Computed values

the Bethe-Salpeter equation (on r²SCAN's bands) predicts that Ba2SrO3 in Immm has an offset above S1 of the lowest singlet exciton that is not optically dark of 148 meV.

DFT (r2SCAN) gives In5As3S3 in Pmm2 a formation energy per atom of -0.52 eV per atom.

PBEsol+U, on the structure from r²SCAN+U, of the electrons alone, at long wavelengths predicts that BaPr3Ni2O8 in Amm2 has a refractive index anisotropy (Δn) of 1.239 and a refraction index of 3.209.

DFT (r2SCAN) predicts that GdPd in Cmcm (remark: the magnetic order is undecided) has a maximum atomic magnetic moment μ_max of 7.13 μ_B, a saturation magnetization of 1.89 T, a Fermi-level spin polarization magnitude of 2 % and a min(E_non-FM) − EFM of 2 meV per magnetic atom. As measured, GdPd (Cmcm) has a saturation magnetisation of 2.02 T (CrB type, polycrystal, 3.95 K, vibrating sample magnetometer).

DFT (r2SCAN) predicts that TiVGaN in P63mc has a modulus of elasticity in shear of 124 GPa and a Young modulus of 298 GPa.

r²SCAN+rVV10 gives orthorhombic ZnSnN2 in Pna21 a volume of 13.3 A^3/atom.

G0W0 from r²SCAN (with r²SCAN's spin-orbit coupling added) predicts that SrPb2(BO3)2 in P-3 has a calculated smallest direct gap from G0W0 with spin-orbit coupling of 5.45 eV and a lowest direct bandgap relative to the fundamental bandgap (one-shot GW with spin-orbit interaction) of 0.15 eV.

Boltzmann equation in r²SCAN, with Al's mass set to 69.7 predicts that 2H delafossite CuAlO2 (temperature: 300, mass of: Al, mass: 69.7) has a directionally averaged κL at 300 K from the r2SCAN phonon BTE with one element's mass altered of 48.96 W m-1 K-1, a r2SCAN Boltzmann-transport lattice thermal conductivity κl along the best-conducting direction at 300 K after mass substitution on one element of 67.76 W m-1 K-1, a smallest principal component of the lattice thermal conductivity tensor at 300 K from the Boltzmann transport equation with r²SCAN and a modified mass for one element of 39.56 W m-1 K-1, a lattice thermal conductivity anisotropy κ_max/κ_min at 300 K with one element's mass changed (BTE, r2SCAN) of 1.71, a r2SCAN BTE isotope-pure κph at T = 300 K, averaged over directions, with one element assigned a different mass of 49.33 W m-1 K-1 and a mean relative phonon linewidth at 300 K (BTE, r2SCAN, one element's mass changed) of 1.39 %.

QSGW with the vertex predicts that BaBi2O6 in P-31m has a vertex-corrected QSGW band gap of 3.73 eV and a lowest direct QP bandgap (QSGW incl. vertex correction) of 3.78 eV. In the lab, it shows an optical gap of 2.6 eV (diffuse reflectance) and an optical gap of 1.93 eV (diffuse reflectance).

r²SCAN+rVV10 predicts that the (11-20) surface plane of Y3ZrO6 in R-3 (remark: may be polar) has a γ_surf of 1.23 J m⁻².

r²SCAN+rVV10 predicts that the (11-2) surface plane of Hg8Bi in P-1 has a work function of 4.23 eV.

DFT (r2SCAN) predicts that MgIr6Al5 in Immm has a solar absorption efficiency of a flat surface of 47 %, a visible light transmittance of a film 200 nm thick of 0.00 %, a plasmonic figure of merit −ε′/ε″ at 555 nm of 0.00, an optical reflectivity at a wavelength of 555 nm of 44 % and a polarization contrast in reflectance at 555 nm of 0 points.

r²SCAN with the gap of HSE06, with independent particles gives BIBO (BiB3O6) an extinction coefficient k of the film at 365 nm of 0.00 and a film n at 365 nm of 1.88.

DFT (r2SCAN) predicts that Sc5TiN6 in C2/m has a volume of 11.0 A^3/atom.

DFT (r2SCAN) gives TiAg2 in P4/nmm a net magnetization of 0.00 Bohr magnetons per atom.

DFT (r2SCAN) predicts that GdPd5Al2 in I4/mmm has a volume of 15.8 A^3/atom.

r²SCAN+rVV10 predicts that Sb2Se3 in P21/c has a formation energy per atom of -0.26 eV per atom. Experiment gives Sb2Se3 (Pnma) a formation enthalpy of -127.9 kJ/mol (powder, 298.15 K, direct-synthesis block calorimetry).

r²SCAN with independent particles and HSE06's gap, at long wavelengths predicts that Rh2O3(II)-type In2O3 has a Δn(ω→0) in the IPA of 0.015 and a static refractive index in the independent-particle approximation of 2.05. Experimentally, In2O3 (cubic, Ia-3) has a refractive index of 2.093 (at 589 nm).

DFT (r2SCAN) predicts that K4OsO5 in C2 has a maximum atomic magnetic moment μ_max of 0.74 μ_B and a saturation magnetization of 0.00 T.

DFT (PBEsol) gives AlNb3N4 in Pm-3m a formation energy per atom of -1.00 eV per atom.

DFT (r2SCAN) predicts that CoRu3 in Pmmn has a modulus of elasticity in shear of 152 GPa and a Young modulus of 387 GPa.

r²SCAN+rVV10 gives Ag2TeS3 in Cc a calculated energy gap of 1.29 eV.

hybrid DFT (HSE06) predicts that Y4In4O11 in P1 has a calculated energy gap of 2.40 eV.

evGW0 predicts that 4H-SiC has a calculated energy gap of 3.54 eV. When it is measured, the band gap is 3.27 eV (4H).

r²SCAN+rVV10 gives Ta3Te4 in P63/m a bulk modulus B0 of 70 GPa.

Boltzmann equation in r²SCAN+rVV10 predicts that InSbSe4 in P2/m (remark: without scattering by electrons) has a κL anisotropy (max/min) at 300 K from the r²SCAN phonon BTE of 6.24, a 300 K lattice thermal conductivity (LTC) in the lowest-κ direction from r2SCAN Boltzmann transport calculations of 1.09 W m-1 K-1 and a direction-averaged lattice contribution to the thermal conductivity at 300 K from Boltzmann transport theory at the r2SCAN level of 4.54 W m-1 K-1.

Boltzmann equation in r²SCAN, with Na's mass set to 6.9 predicts that Na2ZnGeO4 in Pc (temperature: 300, mass of: Na, mass: 6.9) has a coherence fraction κC/(κP + κC) at 300 K from r2SCAN BTE calculations with one element's mass modified of 4.00 %, a relative weight of four-phonon processes in the scattering of heat-conducting phonons at 300 K after changing the mass of one atomic species (r2SCAN Boltzmann transport) of 9.0 %, a phonon mean free path at 50% cumulative lattice thermal conductivity at 300 K (BTE, r2SCAN, one element's mass changed) of 66.7 nm, an a-axis lattice thermal conductivity κ_lat at 300 K with mass substitution on one element (r2SCAN, phonon BTE) of 8.52 W m-1 K-1, a κl,b (300 K, BTE, r2SCAN, mass substitution on one element) of 6.30 W m-1 K-1 and a lattice thermal conductivity along the c axis at 300 K (BTE, r2SCAN, one element's mass modified) of 8.92 W m-1 K-1.

DFT (r2SCAN) predicts that the (100) surface plane of HfZrO in Pmn21 has a work function of 3.25 eV.

r²SCAN with the gap of HSE06, with independent particles gives CaFe2O4-type BaGd2O4 an extinction coefficient k of the film at 365 nm of 0.00 and a film n at 365 nm of 2.11.

r²SCAN+rVV10 gives K2SnTe5 in I4/mcm a modulus of elasticity in shear of 13 GPa and a Young modulus of 33 GPa.

r²SCAN+rVV10 gives n = 3 Ruddlesden–Popper Sr4Ti3O10 (remark: without LO-TO splitting) a top zone-centre optical mode of 748 cm^-1.

r²SCAN+rVV10 gives SO3 in P21/c a bulk modulus B0 of 17 GPa.